Calculated properties

We ran DFT (LDA) on rhombohedral Sb (R-3m) (remark: doubtful) and found that its average DOS within approximately ±0.4 eV of the Fermi level is 0.174 states/eV per atom. We ran PET-OMat-S (machine-learned potential) on MnTi2B6 (R-3m, no. 166) and found that its average volume per atom is 8.2 A^3/atom. We ran PET-MAD-S 1.6 (machine-learned potential) on RhLa2 (R-3m, no. 166) (biaxial ε∥ = -0.8%, (0001) plane) and found that its strain energy Es is 1.086 meV/atom and its mean in-plane stress σ∥ (positive = tensile) is -0.672 GPa. When rhombohedral AlBiO3 (R3c, no. 161) (biaxial ε∥ = +0.8%, (11-20) plane) is calculated with DFT (r2SCAN), the a is 5.400 angstrom, the c is 13.46 angstrom, the ρ is 8.369 g cm⁻³, the average nearest-neighbor distance is 1.953 angstrom, the minimum first-shell coordination distance d_min of Al is 1.871 angstrom and the d_max from Al to its first coordination shell is 2.004 angstrom. Measurements on unstrained AlBiO3 (R3c) find a = 5.375, c = 13.391 Å (powder). Measurements on unstrained AlBiO3 (perovskite, R3c) find a density of 8.201 g/cm³ (from unit-cell volume). We ran r²SCAN+D3(BJ) on AlGa5P3Sb3 (P3m1, no. 156) and found that its average volume per atom is 24.1 A^3/atom. When RhV (Cmmm, no. 65) (under biaxial strain of +4.5% in the (100) plane, other dimensions fixed) is calculated with DFT-PBEsol, the average DOS within approximately ±0.2 eV of the Fermi level is 0.854 states/eV per atom, the ⟨vF⟩ is 2.315 10⁵ m/s, the strain energy Es is 81.39 meV/atom and the mean in-plane stress σ∥ (positive = tensile) is 19.77 GPa. When CrW3 (Cmmm, no. 65) is calculated with DFT-PBEsol, the bulk modulus is 306 GPa. We ran DFT (r2SCAN) on MgBaAsBr (P4/nmm, no. 129) (remark: without LO-TO splitting) and found that its highest Γ-point phonon frequency is 270 cm⁻¹. When AlSc6N7 (Immm, no. 71) is calculated with HISS, the average volume per atom is 10.8 A^3/atom. When RhRb4O4 (C2/m, no. 12) is calculated with MACE-MPA-0 (machine-learned potential), the bulk modulus is 27 GPa. When CdPb3Te4 (P4/mmm, no. 123) is calculated with r²SCAN+rVV10 (remark: doubtful: it includes the strain energy of another functional's geometry), the ΔEf is -0.45 eV/atom. We ran DFT (r2SCAN) on CuO (P42/mmc) (+3% biaxial strain in the (100) plane) and found that its c is 5.276 angstrom, its ρ is 5.963 g cm⁻³, its average nearest-neighbor distance is 1.948 angstrom, its minimum first-shell coordination distance d_min of O is 1.936 angstrom, its d_max from O to its first coordination shell is 1.984 angstrom and its perpendicular strain ε⊥ along the (100) normal is -2.740 %. Measurements on unstrained CuO (monoclinic, C2/c) find a density of 6.45 g/cm³ (293 K). We ran DFT (r2SCAN) on CsRbZn2Sb2 (P-3m1) and found that its effective mass of electrons is 0.07 m₀. We ran hybrid DFT (HSE06) on Y2PtAg (Fm-3m) (remark: doubtful: it includes the strain energy of another functional's geometry) and found that its ΔEf is -0.87 eV/atom. When Li3BrI2 (Imm2, no. 44) is calculated with DFT (r2SCAN), the a is 4.413 angstrom, the cell length b is 13.24 angstrom, the c is 6.185 angstrom, the ρ is 3.257 g cm⁻³, the average nearest-neighbor distance is 2.619 angstrom and the average distance from I to its 4 nearest neighbors is 2.768 angstrom. We ran hybrid DFT (HSE06) on AgK2Cs3Sb2 (R-3m, no. 166) and found that its calculated E_gap is 1.55 eV. We ran rVV10 on 2H-vanadium(IV) selenide (P63/mmc, no. 194) and found that its lowest Γ-point phonon frequency excluding acoustic modes (imaginary reported as negative) is 21.74 cm⁻¹. When Hf2ZrS2Se4 (C2/m) (-2% biaxial strain in the (001) plane) is calculated with DD-RSH-CAM, the calculated E_gap is 1.11 eV. We ran DFT-PBEsol on TiSi4C5 (I-4, no. 82) and found that its bulk modulus is 208 GPa. When iridium (Ir) (-0.8% axial strain in the [110] direction) is calculated with r²SCAN+rVV10, the average volume per atom is 14.2 A^3/atom. In experiments on unstrained Ir (Fm-3m), the volume is 14.15 Å³/atom (diffraction). When InIr3V2 (P4/mmm, no. 123) is calculated with hybrid DFT (HSE06), the average volume per atom is 14.5 A^3/atom. When Mg3ZnSeTe3 (R3m) is calculated with DFT-PBEsol, the effective mass of electrons is 0.14 m₀. When Al4ZnAs4S (R3m, no. 160) (biaxial ε∥ = +1.6%, (0001) plane) is calculated with DFT-PBEsol, the average volume per atom is 22.7 A^3/atom. When BaAgP (P-6m2) is calculated with DFT-PBEsol, the Voigt–Reuss–Hill shear modulus is 34.57 GPa, the Hill-averaged Young's modulus is 86.83 GPa, the single-crystal elastic constant C11 is 125.5 GPa, the single-crystal elastic constant C12 is 45.38 GPa, the single-crystal elastic constant C13 is 27.67 GPa and the single-crystal elastic constant C33 is 91.62 GPa. We ran PET-OMat-S (machine-learned potential) on dicalcium plumbide (Ca2Pb) (Fm-3m, no. 225) and found that its average volume per atom is 37.1 A^3/atom. When GaSc3N (Pm-3m, no. 221) is calculated with SCAN, the average DOS within approximately ±0.2 eV of the Fermi level is 0.442 states/eV per atom. We ran r²SCAN+D3(BJ) on zirconium disulphide (ZrS2) (R-3m, no. 166) (at p = 1.5 GPa) and found that its calculated minimum direct band gap is 1.731 eV. We ran DFT-PBEsol on Al3RhIr2 (Cmmm, no. 65) (biaxial ε∥ = +1%, (001) plane) and found that its average DOS within approximately ±0.2 eV of the Fermi level is 0.358 states/eV per atom, its strain energy Es is 3.303 meV/atom and its mean in-plane stress σ∥ (positive = tensile) is 3.658 GPa. We ran DFT (LDA) on YLa2Cl3 (C2/m, no. 12) (remark: doubtful: it includes the strain energy of another functional's geometry) and found that its alloy formation enthalpy from the R-3m parent compounds YCl and LaCl is -30.51 meV/atom. We ran DFT (r2SCAN) on MgGa2SiSb4 (I-42m) (remark: doubtful) and found that its effective mass of electrons is 0.06 m₀. We ran LAK on ZnGaZr6 (P-6m2, no. 187) (remark: doubtful: it includes the strain energy of another functional's geometry) and found that its ΔEf is -0.16 eV/atom. We ran SCAN+rVV10 on Br3F (Cmc21, no. 36) (at p = 2 GPa) and found that its average volume per atom is 23.9 A^3/atom.